NdIrP (I4_1md)
functional: HSE06
net moment: 1.05 μB/atom

Mn6SSeTe4 (P3m1)
functional: MACE-MPA-0 (machine-learned potential)
bulk modulus: 38 GPa

Nb3Mn (P4/nmm)
functional: HSE06
remark: not the ground state
volume: 17.6 Å³/atom

Ti2MoGe6 (C222)
functional: r2SCAN
bulk modulus: 141 GPa

1T-TaTe2 (P-3m1)
functional: HSE06+D3(BJ)
volume: 24.4 Å³/atom
experimental value: TaTe2 (C2/m): volume 26.32 Å³/atom (diffraction)

Sn5S4Se6 (C2/m)
functional: rev-vdW-DF2
mean electron mass: 0.31 m_e

ZnO2 (P4_2/mnm)
functional: PBEsol
volume: 10.4 Å³/atom

Na2H4GaO4Cl (P4/nmm)
functional: MACE-MPA-0+D3(BJ) (machine-learned potential)
elastic constant C44: 19.64 GPa
Poisson's ratio (Hill average): 0.303
longitudinal speed of sound in a polycrystal: 4.357 km/s
transverse speed of sound in a polycrystal: 2.315 km/s
elastic Debye temperature: 335.3 K